compound	symmetry	case	theory	remark	result	observed
Ta4Fe2C	Fd-3m	-	PBE	-	largest spin moment on one atom 1.300 μB	-
HfVSe2Te2	-	2D sheet	HSE06	-	largest spin moment on one atom 1.872 μB	-
MnBi2Se4	C2/m	-0.5% biaxial strain in the (001) plane	r²SCAN	-	largest spin moment on one atom 4.353 μB	unstrained MnBi2Se4 (C2/m): ordered moment 3.45 μB (single crystal, for Mn, 4.2 K, single-crystal neutron diffraction)
Cd4Mn2S3Se3	P3m1	on the lattice of Cd4Zn2S3Se3	PBEsol	-	largest spin moment on one atom 4.180 μB	-
MnPS3	-	2D sheet	HSEsol	not the ground state	largest spin moment on one atom 4.498 μB	-
ordered MoS1.75Se0.25	R3m	on the lattice of Sn4S7Se	PBE	-	largest spin moment on one atom 1.457 μB	-
YFeGa3Ge	I4mm	-	PBE	-	largest spin moment on one atom 0.900 μB	-
NaMnH3	Pm-3m	-0.75% biaxial strain in the (111) plane	MS2	not the ground state	largest spin moment on one atom 3.969 μB	-
CsRbCrO3	Cmce	-	r²SCAN	-	largest spin moment on one atom 1.750 μB	-
MoOS	F-43m	-	PBEsol	-	largest spin moment on one atom 1.719 μB	-
Ca2MoCrO6	P4/mmm	-	r²SCAN	-	largest spin moment on one atom 2.690 μB	-
TiTaO4	I4_1md	-	r²SCAN	-	largest spin moment on one atom 0.799 μB	-
CrI2	P21	-3% uniaxial strain along [100]	PBE+D3(BJ)	-	largest spin moment on one atom 3.374 μB; energy relative to the unstrained cell 5.562 meV/atom; uniaxial stress, positive in tension -1.855 GPa	unstrained CrI2 (Cmc21): ordered moment 2.95 μB (for Cr, 8 K, time-of-flight neutron powder diffraction)
La3FeAl2O9	P4/mmm	-	PBE	doubtful	largest spin moment on one atom 2.119 μB	-
SrMn2Si2O7	Cmcm	-	r²SCAN	-	largest spin moment on one atom 4.480 μB	-
Gd2Cu9Fe3Sb7	P-6	-	PBE+U	-	largest spin moment on one atom 6.960 μB	-